Q: What does r²SCAN give for trigonal GeSi₃C₃Sn (P3m1) (uniaxial [0001] strain of -3%)?
A: The lattice parameter along the a axis is 3.398 Å, the lattice parameter c is 22.09 Å, the volumetric mass density is 4.686 g/cm3, the average nearest-neighbor distance is 1.975 Å, the min. Sn–1NN distance is 2.106 Å and the d_max from Sn to its first coordination shell is 2.172 Å.

Task: estimate the HSE06 result for orthorhombic ordered Ga₀.₈Al₀.₂As₀.₂P₀.₈ (Imm2).
Answer: lattice parameter along the a axis 3.892 Å, b-axis lattice constant 3.893 Å, lattice parameter c 27.49 Å, volumetric mass density 4.024 g/cm3, average nearest-neighbor distance 2.377 Å and min. Ga–1NN distance 2.371 Å

Task: estimate the r²SCAN+D3(BJ) result for C8H8BrNO2 (P21) (at 1 GPa).
Answer: lattice parameter along the a axis 3.707 Å, b-axis lattice constant 9.025 Å, lattice parameter c 11.59 Å, volumetric mass density 1.993 g/cm3, average nearest-neighbor distance 1.184 Å and min. N–1NN distance 1.008 Å
Measurements on C8H8BrNO2 (P21) find a = 3.985, b = 9.108, c = 12.141 Å (single crystal, 296 K, single-crystal X-ray diffraction, on the paper's own axes).

Q: What does r²SCAN give for orthorhombic TaNb₂MoW₁₂ (Fmmm) (pressure: 12 GPa)?
A: The lattice parameter along the a axis is 6.292 Å, the b-axis lattice constant is 8.922 Å, the lattice parameter c is 17.78 Å, the volumetric mass density is 17.76 g/cm3, the average nearest-neighbor distance is 2.710 Å and the min. Ta–1NN distance is 2.729 Å.

Task: estimate the r²SCAN+D3(BJ) result for monoclinic PtNb₂S₆ (C2/m) (pressure: 3 GPa).
Answer: lattice parameter along the a axis 11.36 Å, b-axis lattice constant 3.241 Å, lattice parameter c 9.701 Å, volumetric mass density 5.842 g/cm3, average nearest-neighbor distance 2.386 Å and min. Pt–1NN distance 2.315 Å

Task: estimate the r²SCAN result for Sn3Sb2Se3Te3 (C2/m).
Answer: lattice parameter along the a axis 13.68 Å, b-axis lattice constant 6.037 Å, lattice parameter c 8.486 Å, volumetric mass density 6.125 g/cm3, average nearest-neighbor distance 2.945 Å and lattice angle β of the conventional cell 109.3 degrees

Task: estimate the rev-vdW-DF2 result for rhombohedral GeSbTe₃ (R3̄).
Answer: lattice parameter along the a axis 7.316 Å, lattice parameter c 20.97 Å, volumetric mass density 5.916 g/cm3 and average nearest-neighbor distance 2.690 Å

Q: What does PBE give for cubic Hf₉Fe₆CoIn₁₄ (Fm3̄m)?
A: The lattice parameter along the a axis is 13.30 Å.

Task: estimate the PBE result for tetragonal HoNi₄C₄ (P4₂/nmc).
Answer: lattice parameter along the a axis 4.862 Å and lattice parameter c 7.256 Å

Q: What does HSE06+D3 give for triclinic C₆H₁₂N₂O₈ (P1̄) (pressure: 6 GPa)?
A: The lattice parameter along the a axis is 6.012 Å, the b-axis lattice constant is 5.866 Å, the lattice parameter c is 7.055 Å, the volumetric mass density is 2.027 g/cm3, the average nearest-neighbor distance is 1.098 Å and the min. O–1NN distance is 0.977 Å.
As measured, C6H12N2O8 (P-1) has a = 6.149, b = 6.198, c = 7.364 Å (single crystal, 120 K, single-crystal X-ray diffraction, on the paper's own axes).

Task: estimate the r²SCAN result for tetragonal NbAlMo₆ (P4/mmm) (+4.5% (001) biaxial strain).
Answer: lattice parameter along the a axis 4.662 Å, lattice parameter c 6.087 Å, volumetric mass density 8.730 g/cm3, average nearest-neighbor distance 2.780 Å, min. Al–1NN distance 2.791 Å and d_max from Al to its first coordination shell 2.791 Å

Task: estimate the PBEsol result for tetragonal Co₄Ga (I4/m) (-2.4% (001) biaxial strain).
Answer: lattice parameter along the a axis 5.413 Å, lattice parameter c 3.626 Å, volumetric mass density 9.547 g/cm3, average nearest-neighbor distance 2.380 Å, min. Ga–1NN distance 2.445 Å and d_max from Ga to its first coordination shell 2.496 Å

Task: estimate the r²SCAN result for cubic molybdenum (Im3̄m) (-0.75% (111) biaxial strain).
Answer: lattice parameter along the a axis 3.145 Å, volumetric mass density 10.24 g/cm3, average nearest-neighbor distance 2.715 Å, min. Mo–1NN distance 2.715 Å, d_max from Mo to its first coordination shell 2.751 Å and ε_⊥ (normal to the (111) plane) 0.720 %
Experimentally, unstrained Mo (Im-3m) has a = 3.15 Å and a density of 10.3 g/cm³ (fibre).

Task: estimate the r²SCAN result for orthorhombic BaPbSn₂O₆ (Pmm2) (-3% (010) biaxial strain).
Answer: lattice parameter along the a axis 3.997 Å, b-axis lattice constant 8.398 Å, lattice parameter c 3.996 Å, volumetric mass density 8.393 g/cm3, average nearest-neighbor distance 2.152 Å and min. Pb–1NN distance 2.555 Å

Task: estimate the rev-vdW-DF2 result for trigonal Ca₂MnI₆ (P3̄1m) (pressure: 0.5 GPa).
Answer: lattice parameter along the a axis 7.468 Å, lattice parameter c 6.819 Å, volumetric mass density 4.520 g/cm3, average nearest-neighbor distance 2.960 Å, min. I–1NN distance 2.921 Å and d_max from I to its first coordination shell 3.097 Å

Task: estimate the PBEsol result for cubic MgCr₅S₈ (F4̄3m).
Answer: lattice parameter along the a axis 9.998 Å, volumetric mass density 3.594 g/cm3 and average nearest-neighbor distance 2.361 Å

Q: What does PBEsol give for Co3Si (Cmcm)?
A: The lattice parameter along the a axis is 6.193 Å, the b-axis lattice constant is 7.331 Å, the lattice parameter c is 3.641 Å, the volumetric mass density is 8.232 g/cm3 and the average nearest-neighbor distance is 2.312 Å.

Q: What does r²SCAN+D3(BJ) give for hexagonal TaNb₂MoS₈ (P6̄m2) (uniaxial [11̄00] strain of +3%)?
A: The lattice parameter along the a axis is 3.354 Å, the lattice parameter c is 24.37 Å, the volumetric mass density is 5.130 g/cm3, the average nearest-neighbor distance is 2.452 Å, the min. Mo–1NN distance is 2.427 Å and the d_max from Mo to its first coordination shell is 2.460 Å.

Task: estimate the r²SCAN result for triclinic LiAgHgSnS₃Te (P1).
Answer: lattice parameter along the a axis 5.879 Å, b-axis lattice constant 5.893 Å, lattice parameter c 7.223 Å, volumetric mass density 5.292 g/cm3 and average nearest-neighbor distance 2.500 Å

Task: estimate the r²SCAN+D3(BJ) result for trigonal Ge₃S₄Te₂ (P3m1) (+1% (0001) biaxial strain).
Answer: lattice parameter along the a axis 3.489 Å, volumetric mass density 4.938 g/cm3, average nearest-neighbor distance 2.539 Å, min. S–1NN distance 2.404 Å and d_max from S to its first coordination shell 2.437 Å

Task: estimate the r²SCAN result for In2Al4N5As (P3m1).
Answer: lattice parameter along the a axis 3.373 Å, lattice parameter c 16.73 Å, volumetric mass density 4.860 g/cm3 and average nearest-neighbor distance 1.960 Å

Task: estimate the HSE06 result for monoclinic MgGaSiN₃ (Cc).
Answer: lattice parameter along the a axis 9.499 Å, b-axis lattice constant 5.491 Å, lattice parameter c 4.980 Å, volumetric mass density 4.197 g/cm3, average nearest-neighbor distance 1.818 Å and lattice angle β of the conventional cell 90.05 degrees

Q: What does HSE06 give for rhombohedral Mg₂AlBiO₆ (R3)?
A: The lattice parameter along the a axis is 5.146 Å, the lattice parameter c is 13.75 Å, the volumetric mass density is 6.013 g/cm3, the average nearest-neighbor distance is 1.967 Å, the min. Mg–1NN distance is 2.017 Å and the d_max from Mg to its first coordination shell is 2.160 Å.

Task: estimate the HSE06+D3 result for monoclinic C₁₀H₈N₂S₂ (P2₁/c).
Answer: lattice parameter along the a axis 8.147 Å, b-axis lattice constant 6.516 Å, lattice parameter c 9.797 Å, volumetric mass density 1.518 g/cm3, average nearest-neighbor distance 1.236 Å and lattice angle β of the conventional cell 112.0 degrees